ZnNi2AuN in P4/mmm; DFT (PBEsol); volume: 11.5 Å³ per atom
SbBr3 in P-1, at p = 1 GPa; SevenNet-l3i5+D3(BJ) (machine-learned potential); volume: 31.5 Å³ per atom [lab value: SbBr3 (P212121) at ambient pressure: volume = 34.39 Å³/atom (diffraction)]
CsAuCaTe2 in Cmme; DFT (PBEsol); volume: 38.0 Å³ per atom
AlB2N3 in P3m1, (11-20) plane strained biaxially by +2%; DFT (PBEsol); volume: 7.6 Å³ per atom
Zr2N2Te in P63/mmc, at p = 5 GPa; SevenNet-0 (machine-learned potential); volume: 16.3 Å³ per atom
MgScGa in P63/mmc; DFT (PBEsol); volume: 18.8 Å³ per atom
Zr3CuAu2Ga3Sn3 in P-1, (010) plane strained biaxially by -3%; HSE06 hybrid DFT; volume: 18.4 Å³ per atom
In4As3N in Pm-3m; r2SCAN meta-GGA; volume: 20.7 Å³ per atom
rutile SnO2, ε_[001] = +1.2%, uniaxial; PET-OMAD-S (machine-learned potential); volume: 12.2 Å³ per atom [lab value: unstrained SnO2 (P42/mnm): volume = 11.91 Å³/atom (diffraction)]
Mg2LaBiO6 in R-3; DFT (PBEsol); volume: 13.7 Å³ per atom
Si2CN4 in Aea2; DFT (PBEsol); volume: 13.4 Å³ per atom
InGaAlP3 in P3m1; DFT (PBEsol); volume: 21.9 Å³ per atom
Mg3Zn2Se5 in I-4m2, +3% uniaxial strain along [110]; optB88-vdW; volume: 25.6 Å³ per atom
Pb6HgSTe6 in R3m; HISS+SOC (remark: doubtful: this method may have relaxed the cell to another structure than the given one); volume: 33.2 Å³ per atom
Ga4NP3 in P-4m2; DFT (PBEsol); volume: 17.6 Å³ per atom
Ca4N2ClI in P-6m2, ε_[11-20] = -3%, uniaxial; DFT (PBEsol); volume: 19.9 Å³ per atom